{"compound": "Cs₂GeCl₃I₃", "space_group": "R3m, no. 160", "system": "ε_[0001] = +1.5%, uniaxial", "method": "GGA-PBEsol", "average volume per atom [Å³/atom]": 37}
{"compound": "K₂TaNbO₆", "space_group": "Fm3̄m, no. 225", "method": "MS2", "average volume per atom [Å³/atom]": 13}
{"compound": "AuAg₉In₂", "space_group": "Cmmm, no. 65", "method": "PET-OMAD-S (machine-learned potential)", "average volume per atom [Å³/atom]": 17}
{"compound": "Ga₃As₂Sb", "space_group": "I4̄m2, no. 119", "method": "RPBE", "average volume per atom [Å³/atom]": 27}
{"compound": "lanarkite-type Pb₂MoO₅", "system": "ε_[100] = +2%, uniaxial", "method": "optB88-vdW", "average volume per atom [Å³/atom]": 18, "experiment": "unstrained Pb2MoO5 (C2/m): volume 16.98 Å³/atom (diffraction)"}
{"compound": "GaPb₃", "space_group": "P6₃/mmc, no. 194", "system": "+3% (0001) biaxial strain", "method": "MACE-MPA-0 (machine-learned potential)", "average volume per atom [Å³/atom]": 30}
{"compound": "LiSbTe₂", "space_group": "P4/mmm, no. 123", "method": "PET-OMat-S (machine-learned potential)", "average volume per atom [Å³/atom]": 29}
{"compound": "Cs₂S", "space_group": "P4₂/mnm, no. 136", "method": "r2SCAN+D3(BJ)", "average volume per atom [Å³/atom]": 54, "experiment": "Cs2S (Pnma): volume 39.93 Å³/atom (diffraction)"}
{"compound": "AgBiNF", "space_group": "P3m1, no. 156", "method": "PBE+D3(BJ)", "average volume per atom [Å³/atom]": 18}
{"compound": "Fe₂Co₃Ni₃", "space_group": "Pmmm, no. 47", "system": "+1.5% (001) biaxial strain", "method": "GGA-PBE", "average volume per atom [Å³/atom]": 11}
{"compound": "LaIrSi3", "space_group": "I4mm", "system": "-2% biaxial strain in the (001) plane", "method": "r2SCAN+SOC", "average volume per atom [Å³/atom]": 18, "experiment": "unstrained LaIrSi3 (I4mm): volume 17.99 Å³/atom (diffraction)"}
{"compound": "CdHg4SSe4", "space_group": "Imm2", "method": "GGA-PBEsol", "average volume per atom [Å³/atom]": 28}
{"compound": "HgZnTe₂", "space_group": "P3m1, no. 156", "system": "-1.5% (0001) biaxial strain", "method": "PET-OMAD-S (machine-learned potential)", "average volume per atom [Å³/atom]": 31}
{"compound": "wurtzite InAs", "method": "GFN1-xTB (tight binding)", "average volume per atom [Å³/atom]": 28, "experiment": "InAs (F-43m): volume 27.79 Å³/atom (diffraction)"}
{"compound": "Nb₂S₃Te", "space_group": "P3̄m1, no. 164", "method": "PBE+D3(BJ)", "average volume per atom [Å³/atom]": 20}
{"compound": "Ga2AlN2Sb", "space_group": "P3m1", "method": "GGA-PBEsol", "average volume per atom [Å³/atom]": 16}
{"compound": "CsAu₂Cl₃", "space_group": "Cmcm, no. 63", "method": "GGA-PBE", "average volume per atom [Å³/atom]": 33}
{"compound": "Ni₂GeSi", "space_group": "Pmc2₁, no. 26", "method": "LDA", "average volume per atom [Å³/atom]": 12}
{"compound": "PtNi₃Ge₂Si₂", "space_group": "Pm, no. 6", "system": "at p = 3 GPa", "method": "PET-OMAD-S (machine-learned potential)", "average volume per atom [Å³/atom]": 13}
{"compound": "α-Si₃N₄", "method": "LDA", "average volume per atom [Å³/atom]": 10, "experiment": "volume 10.49 Å³/atom (diffraction)"}
{"compound": "InAlN₂", "space_group": "I4̄2d, no. 122", "method": "GGA-PBE", "average volume per atom [Å³/atom]": 13}
{"compound": "SiGe", "space_group": "P3m1, no. 156", "method": "PET-OMAD-S (machine-learned potential)", "average volume per atom [Å³/atom]": 21}
{"compound": "WPtS₄", "space_group": "P6̄m2, no. 187", "system": "+1% (0001) biaxial strain", "method": "PBE+D3(BJ)", "average volume per atom [Å³/atom]": 18}
{"compound": "SrIBr", "space_group": "P4/nmm, no. 129", "method": "GGA-PBE", "average volume per atom [Å³/atom]": 39}
{"compound": "GeBi2Sb2Te7", "space_group": "P-3m1", "system": "-2.4% biaxial strain in the (0001) plane", "method": "LDA", "average volume per atom [Å³/atom]": 30}
{"compound": "CaB₆", "space_group": "Pm3̄m, no. 221", "method": "r2SCAN+D3(BJ)", "average volume per atom [Å³/atom]": 10, "experiment": "volume 10.17 Å³/atom (diffraction)"}
{"compound": "beta-GaN", "method": "rev-vdW-DF2", "average volume per atom [Å³/atom]": 12, "experiment": "GaN (P63mc): volume 11.52 Å³/atom (diffraction)"}
{"compound": "In5B2N7", "space_group": "R3m", "method": "r²SCAN", "average volume per atom [Å³/atom]": 13}
{"compound": "ZnAl₂O₄ spinel", "space_group": "Fd3̄m, no. 227", "system": "ε_[111] = +0.75%, uniaxial", "method": "rigid-ion Morse (force field)", "average volume per atom [Å³/atom]": 9, "experiment": "unstrained ZnAl2O4 (Fd-3m): volume 9.46 Å³/atom (diffraction)"}
{"compound": "Sr₂HfRuO₆", "space_group": "I4/m, no. 87", "method": "MACE-MPA-0 (machine-learned potential)", "average volume per atom [Å³/atom]": 13}
{"compound": "Ca2TiMoO6", "space_group": "Fm-3m", "method": "SevenNet-l3i5 (machine-learned potential)", "average volume per atom [Å³/atom]": 12}
{"compound": "delta′-NbN", "space_group": "P63/mmc", "method": "LDA", "average volume per atom [Å³/atom]": 10, "experiment": "volume 10.55 Å³/atom (diffraction)"}